We ran revPBE+D3 on trirutile cobalt antimonate (remark: D3 may have made this false; in its own antiferromagnetic order) and found that its magnetic moment is 0.0 μB/atom.

When OsO4 (C2/c) is calculated with B3LYP (remark: it relaxed far from the starting structure), the calculated least direct gap is 5.48 eV.

When CrB-type yttrium monosilicide is calculated with vdW-DF3-opt2, the formation energy is -0.9 eV/atom. As measured, it has a formation enthalpy of -135 kJ/mol, or -0.698 eV/atom (298 K).

When full-Heusler MnRu2Si is calculated with HSEsol, the lattice constant a is 5.844 Å. Experimentally, it has a = 5.887 Å (powder).